Computed values

orthorhombic UAs2 (Pnma) by DFT (PBEsol) → volume 20.6 Å³ per atom [experiment: UAs2 (P4/nmm): volume 21.15 Å³/atom (diffraction)]
tetragonal FeGe2 (P42/mnm) by optPBE-vdW → volume 17.1 Å³ per atom
IrCo3Te8 (C2/m) by rVV10 → volume 24.4 Å³ per atom
tetragonal Nb2Pt (P4/nmm) by DFT (PBEsol) → volume 16.8 Å³ per atom
Sc4CPb2 (I4/mmm) by DFT (r2SCAN) → volume 21.6 Å³ per atom
orthorhombic V5InBC (Imm2) by vdW-DF2 → volume 13.3 Å³ per atom
orthorhombic Ba4Y4SbAs3 (Amm2) by MACE-MPA-0 (machine-learned potential) → volume 33.2 Å³ per atom
cubic MoCo2Al (Fm-3m) by DFT (PBEsol) → volume 12.3 Å³ per atom
hexagonal LiO (P63/mmc) by DFT (PBEsol) → volume 8.0 Å³ per atom [experiment: volume 8.37 Å³/atom (diffraction)]
tetragonal Li2MgTiO4 (I-4m2) by r2SCAN+D3(BJ)-ATM → volume 8.8 Å³ per atom
orthorhombic GaAl5P3Sb3 (Pmm2) by DFT (r2SCAN) → volume 24.5 Å³ per atom
Cu4ICl3 (P-43m) by GFN1-xTB (tight binding) → volume 22.9 Å³ per atom
Zr12Ag2ZnGa (Fm-3) by DFT (PBEsol) → volume 20.2 Å³ per atom
hexagonal IrCo3 (P-6m2) by DFT (PBEsol) → volume 11.6 Å³ per atom
monoclinic Si5GeC2Sn2 (Cm) by DFT (PBEsol) → volume 18.3 Å³ per atom
rhombohedral LiFeHfTiO6 (R3) by hybrid DFT (HSE06) → volume 10.7 Å³ per atom
orthorhombic Zr2ZnIn (Pmmm) by WC → volume 19.7 Å³ per atom
monoclinic HgMg2SeSTe (Cm) by PET-OMat-S (machine-learned potential) → volume 28.8 Å³ per atom
trigonal Ra4Mg4SbP3H4 (P3m1) by DFT (r2SCAN) → volume 24.0 Å³ per atom
cubic CuSn2 (Fm-3m) by DFT (PBEsol) → volume 21.7 Å³ per atom
tetragonal HfTiMoCu (P4mm) by DFT (r2SCAN) → volume 16.3 Å³ per atom
trigonal Fe2Rh3Cu (P-3m1) by MACE-MPA-0 (machine-learned potential) → volume 13.5 Å³ per atom
US2Cl2 (R-3m) by MACE-MPA-0+D3(BJ) (machine-learned potential) → volume 28.7 Å³ per atom
RhCo2Al3 (P4/mmm) by DFT (PBEsol) → volume 11.9 Å³ per atom